Calculated properties

At the DFT (r2SCAN) level, CsHF2 (R-3m) shows a volume of 23.4 Å³ per atom. At the DFT-PBEsol level, CdSe (cadmium selenide) (P3_121) (remark: doubtful: the cell's symmetry or starting geometry may have kept it from a lower structure) shows a volume of 24.9 Å³ per atom. Experimentally, CdSe (P63mc) has a volume of 28.05 Å³/atom (diffraction). According to DFT (r2SCAN), K2PbHfTe4 (P2/m) (1.5 GPa) has a volume of 33.7 Å³ per atom. At the hybrid DFT (HSE06) level, YScO2 (R-3m) shows a volume of 16.6 Å³ per atom. According to DFT (r2SCAN), stannite Cu2HgSiTe4 (I-42m) has a volume of 28.0 Å³ per atom. At the DFT (LDA) level, LiCdInSe3 (Cm) (-1.2% biaxial strain in the (001) plane) shows a volume of 25.3 Å³ per atom. According to PET-OMat-S (machine-learned potential), Sn4SSe2Te (Cmmm) has a volume of 28.2 Å³ per atom. At the HSE12 level, GeTiO4 (Cc) shows a volume of 21.4 Å³ per atom. At the DFT (r2SCAN) level, Cd2SrS3 (Immm) shows a volume of 22.7 Å³ per atom. At the DFT (r2SCAN) level, La3As2O (Immm) shows a volume of 25.4 Å³ per atom. According to PET-OMat-S (machine-learned potential), CaAgZn2 (R-3m) has a volume of 21.8 Å³ per atom. At the DFT-PBEsol level, Y2Rh3Si (R-3m) shows a volume of 16.8 Å³ per atom.